Co2FeSi (space group Fm-3m) by BLYP => formation enthalpy -0.18 eV per atom; vs measured: formation enthalpy = -154 kJ/mol (powder, 298 K, high-temperature direct synthesis calorimetry)
distorted inverse spinel VCuLiO4 by PBE+D3 (remark: of the electrons alone, at long wavelengths) => optical refractive index 2.65, n_max − n_min 0.663
Rb4GeP4S12 (space group C2/c, no. 15), cell and ions relaxed in r2SCAN+rVV10 by PBE0 => computed direct band gap 3.92 eV
Tl4PbTe3 (space group I4/mcm) by rVV10 => unit-cell parameter a 9.030 Å, length of lattice vector c 13.446 Å; vs measured: a = 8.849, c = 13.059 Å (diffraction)
lanthanum nickel oxide (LaNiO2) (space group P4/mmm, no. 123) by BLYP => unit-cell parameter a 4.021 Å, length of lattice vector c 3.436 Å; vs measured: a = 3.958, c = 3.363 Å (infinite-layer tetragonal, 300 K, powder XRD)
beta-Ge3N4 (space group P63/m) by HSE => volume per atom 12.3 A^3/atom
rock-salt RbF (space group Fm-3m) by B3LYP => ε∞ 1.96; vs measured: electronic permittivity = 1.9 (table mostly at 300 K)
Eu (space group Im-3m, no. 229) by r2SCAN+rVV10 => volume per atom 41.7 A^3/atom
diamond cubic Sn by LAK => elastic stiffness c33 57.8 GPa, elastic stiffness c44 29.1 GPa, elastic stiffness c66 29.1 GPa; vs measured: C44 = 36.2 GPa (semiconducting form)
cotunnite-type SrH2 (space group Pnma, no. 62) by BEEF-vdW => formation enthalpy -0.57 eV per atom; vs measured: formation enthalpy = -177 kJ/mol
Ba2HgS5 (space group Pnma) by GGA-PBEsol => computed energy gap 1.63 eV
vacancy-ordered layered perovskite Bi2Cs3Br9 by GGA-PBE => unit-cell parameter a 8.204 Å, length of lattice vector c 10.113 Å; vs measured: a = 7.967, c = 9.842 Å (layered vacancy-ordered perovskite, 300 K, powder XRD)
ilmenite BiNaO3 by revTPSS => unit-cell parameter a 5.625 Å, length of lattice vector c 16.174 Å; vs measured: a = 5.567, c = 15.989 Å (neutron powder diffraction)
eitelite Na2MgC2O6 by LDA, Reuss's bound, as under hydrostatic pressure => bulk modulus B0 82 GPa; vs measured: bulk modulus = 71.1 GPa (single crystal, synchrotron single-crystal XRD in a diamond-anvil cell to 13.7 GPa)
Zr5Pb3 intermetallic (space group P63/mcm, no. 193) by MACE-MPA-0 (a learned potential that was trained on PBE), at its own relaxed structure and not DFT's => formation enthalpy -0.26 eV per atom; vs measured: formation enthalpy = -404 kJ/mol (give or take 0.032, by direct synthesis calorimetry)
VCo3 intermetallic (space group P63/mmc, no. 194) by optB88-vdW => total magnetic moment per atom 0.00 μ_B/atom
rhombohedral FeBiO3 (space group R3c, no. 161) by HSEsol => elastic stiffness c33 161 GPa, elastic stiffness c44 38.0 GPa, elastic stiffness c66 57.3 GPa; vs measured: C44 = 40 GPa (by acoustic pump-probe spectroscopy, on a single crystal)
Sb2O3 (space group Fd-3m, no. 227) by r²SCAN => formation enthalpy -1.40 eV per atom; vs measured: formation enthalpy = -344.3 kcal/mol for Sb4O6 (senarmontite, 298 K)
chalcopyrite InCuTe2 by HSEsol => θ_Debye 208 K; vs measured: Debye temperature = 195 K (chalcopyrite, calorimetric, 0 K value, low-temperature specific heat)
rhombohedral AlPrO3 by GGA-PBE => formation enthalpy -3.20 eV per atom
cubic Sc2O3 (space group Ia-3, no. 206), structure relaxed at the r²SCAN level by HISS => computed direct band gap 6.62 eV; vs measured: band gap = 6.0 eV (approximate)
LuCo3 (space group R-3m) by vdW-DF-cx => total magnetic moment per atom 0.89 μ_B/atom
lithium vanadium oxide (LiV3O8) (space group P21/m, no. 11) by rev-vdW-DF2 => volume per atom 11.3 A^3/atom; vs measured: volume = 11.48 Å³/atom (diffraction)
perovskite NiKF3 (space group Pm-3m, no. 221) by r2SCANh => computed direct band gap 5.28 eV; vs measured: band gap = 6.2 eV (cubic perovskite, approximate value)
K3CdB5O10 (space group P21/c), on the r2SCAN structure by B3LYP (remark: it relaxed far from the starting structure) => computed energy gap 5.93 eV
manganese oxide (Mn3O4) (space group I41/amd, no. 141) by AM05, under hydrostatic pressure => bulk modulus B0 120 GPa; vs measured: bulk modulus = 137 GPa (hausmannite, powder, isothermal, pressure derivative assumed 4, static compression)
Na2B8O13 (space group P21/c, no. 14) by PET-OMat (a learned potential that was trained on PBE), at its own relaxed structure and not DFT's => volume per atom 11.3 A^3/atom; vs measured: volume = 10.47 Å³/atom (diffraction)
elpasolite FeNaCs2Cl6 by HSE => unit-cell parameter a 10.448 Å; vs measured: a = 10.278 Å (30 K, neutron powder diffraction)
tetragonal TlInTe2 (space group I4/mcm) by HSE => unit-cell parameter a 8.648 Å, length of lattice vector c 7.277 Å; vs measured: a = 8.494 Å
CsCl-type IrSc by rVV10 => volume per atom 17.2 A^3/atom; vs measured: volume = 16.48 Å³/atom (diffraction)
demicheleite-(I) (BiSI) by HSE06+D3 => volume per atom 28.6 A^3/atom; vs measured: volume = 29.62 Å³/atom (diffraction)
zinc-blende BeS by r²SCAN => volume per atom 14.5 A^3/atom